Task: estimate the r²SCAN, for the best-conducting or the mean polarisation result for the magnesium copper germanide Mg$_{2}$Cu$_{3}$Ge [P6$_{3}$/mmc, No. 194] (remark: above a zero of ε1 at 1.28 eV that is too damped to count).
Answer: lowest plasmon energy ħω_p (highest-conductivity or averaged polarization) 15.12 eV

Q: What does Meep, on PBEsol give for the copper tin arsenide CuSn$_{2}$As$_{3}$ [Cc, No. 9] (gap: HSE06, wavelength: 248, period: 100, width: 30, height: 150)?
A: The wire-grid PER at 248 nm is 26.9 dB and the pass-axis transmittance of the wire grid at 248 nm is 51 %.

Q: What does r²SCAN+DMFT at 600 K with a fixed double counting give for the Mn-Ru compound Mn$_{3}$Ru [Cmcm, No. 63]?
A: The sensitivity of the electrical resistivity to a factor-of-ten decrease in the assumed scattering rate is 3 %, the paramagnetic-state power factor at 600 K from dynamical mean-field theory is 0.0 μW/(cm K²) and the κ$_{e}$(600 K) from paramagnetic DMFT is 13.8 W/m·K.

Task: estimate the r2SCAN meta-GGA result for the potassium sodium gallium arsenide K$_{2}$NaGaAs$_{2}$ [Ibam, No. 72].
Answer: mean atomic volume 27.3 Å3/atom
As measured, K2NaGaAs2 (Ibam) has a volume of 27.31 Å³/atom (diffraction).

Q: What does r²SCAN+rVV10 give for Cs$_{2}$Sb$_{4}$S$_{7}$ [C2/c, No. 15]?
A: The formation enthalpy is -0.68 eV atom⁻¹.

Q: What does r2SCAN meta-GGA give for the potassium copper hafnium selenide KCuHfSe$_{3}$ [Cmcm, No. 63]?
A: The ρ$_{calc}$ is 5.96 g cm⁻³, the decomposition energy (negative if stable) is -25 meV per atom and the cohesive energy of the solid is 4.41 eV atom⁻¹.

Task: estimate the G₀W₀@r²SCAN result for the Li-Sr-Ag compound Li$_{2}$SrAg$_{2}$ [P4/mmm, No. 123].
Answer: inelastic lifetime τ of 2 eV electrons in the G0W0 approximation 3.4 fs, λ$_{IMFP}$ of electrons at an energy of 2 eV (G0W0) 2.2 nm, λ$_{IMFP}$ of electrons at an energy of 5 eV (G0W0) 0.6 nm, G0W0 quasiparticle lifetime of holes 2 eV below the Fermi level 3.3 fs and hole IMFP at 2 eV (G0W0) 2.8 nm

Task: estimate the r2SCAN meta-GGA result for the rubidium palladium sulfide RbPd$_{4}$S$_{2}$ [Cmmm, No. 65].
Answer: formation enthalpy -0.52 eV atom⁻¹

Q: What does r²SCAN+rVV10 give for TaIr5 [Cmmm]?
A: The shear modulus is 220 GPa and the Young's modulus is 548 GPa.

Task: estimate the r2SCAN meta-GGA result for the scandium hafnium nitride Sc$_{5}$HfN$_{6}$ [C2/m, No. 12].
Answer: calculated energy band gap 0.00 eV

Q: What does r2SCAN meta-GGA give for the Zn-Al compound ZnAl$_{5}$ [P4/mmm, No. 123]?
A: The second-largest principal plasma energy ħω_p as a fraction of the largest is 1, the planar-surface α$_{s}$ is 10 %, the light transmittance τ$_{v}$ of a layer of thickness 10 nm under daylight illumination is 7 %, the Q$_{LSP}$ (−ε′/ε″) at 633 nm is 1.34, the R(633 nm) is 86 % and the reflectance contrast between polarisations at 633 nm is 2 points.

Q: What does r2SCAN meta-GGA give for BeZnSi$_{2}$As$_{4}$ [I$\bar{4}$, No. 82]?
A: The r2SCAN phonon thermal conductivity in the a direction at room temperature from Boltzmann transport theory is 40.61 W/m·K, the lattice contribution to the thermal conductivity along b at room temperature (Boltzmann transport, r2SCAN meta-GGA) is 40.61 W/m·K, the c-axis lattice thermal conductivity at room temperature from the Boltzmann transport equation with r2SCAN is 36.45 W/m·K, the Λ at κ$_{cum}$/κ$_{L}$ = 0.5 (r2SCAN phonon BTE, 300 K) is 424.4 nm, the mean κ$_{lat}$ at room temperature with no phonon–isotope scattering (r2SCAN phonon BTE) is 41.05 W/m·K and the four-phonon scattering fraction for heat-carrying modes at room temperature from the Boltzmann transport equation with r2SCAN is 7.6 %.

Q: What does r2SCAN meta-GGA give for Li$_{2}$HgSiTe$_{4}$ [I$\bar{4}$2m, No. 121]?
A: The formation enthalpy is -0.54 eV atom⁻¹.

Q: What does r2SCAN meta-GGA give for trizinc tellurate (Zn$_{3}$TeO$_{6}$) [C2/c, No. 15]?
A: The shear modulus is 55 GPa and the Young's modulus is 145 GPa.

Task: estimate the PBEsol, with HSE06's band energies result for RhSbS [P2$_{1}$3, No. 198] (remark: not converged).
Answer: momentum scattering time of holes 70 fs, full-matrix-element hole mobility along the axis where it is largest 300 cm2/V·s, hole weighted mobility μ$_{w}$ (mobility × DOS mass^(3/2)) 540 cm2/V·s and ambipolar mobility 32.2 cm2/V·s

Q: What does r2SCAN meta-GGA give for the (010) surface of holmium ruthenium silicide HoRuSi$_{2}$ [P2$_{1}$/m, No. 11]?
A: The γ$_{surf}$ is 1.62 J/m².

Task: estimate the r2SCAN meta-GGA result for the (11-22) surface of ZnTaO3 [P-31m].
Answer: γ$_{surf}$ 0.72 J/m²

Task: estimate the r²SCAN+rVV10 result for Ga$_{2}$SbSe$_{4}$ [P4/nnc, No. 126].
Answer: total magnetic moment per atom 0.00 μB per atom

Task: estimate the HSE06 hybrid DFT result for the lanthanum zirconium oxide La$_{2}$ZrO$_{5}$ [Pnma, No. 62].
Answer: low-frequency dielectric constant 25.3

Task: estimate the HSE06 hybrid DFT result for BaGa$_{2}$Ge$_{2}$O$_{8}$ [P2$_{1}$/c, No. 14].
Answer: calculated energy band gap 5.33 eV

Task: estimate the r²SCAN+rVV10 result for the silver zinc gallium sulfide AgZnGaS$_{3}$ [P2$_{1}$, No. 4].
Answer: total magnetic moment per atom 0.00 μB per atom

Q: What does r²SCAN, from the optical spectrum give for A15 Nb3Ga [Pm-3n]?
A: The Drude plasma frequency is 4.57 eV.

Task: estimate the Boltzmann equation in r²SCAN+U result for the magnesium molybdenum oxide MgMo$_{2}$O$_{5}$ [Cmcm, No. 63].
Answer: off-diagonal share of the phonon thermal conductivity at room temperature in an r2SCAN+U BTE calculation 6.95 % and mean relative phonon linewidth at room temperature (r2SCAN+U) 3.0 %

Task: estimate the HSEsol result for disilver sulfide (Ag$_{2}$S) [Cmcm, No. 63].
Answer: calculated lowest direct bandgap 1.98 eV and ρ$_{calc}$ 6.71 g cm⁻³
In the lab, Ag2S (monoclinic phase I (distorted anti-PbCl2 type), P21/c) shows a band gap of 0.9 eV (synchrotron IR transmission). In the lab, Ag2S (α, monoclinic, P21/c) shows a density of 7.3 g/cm³.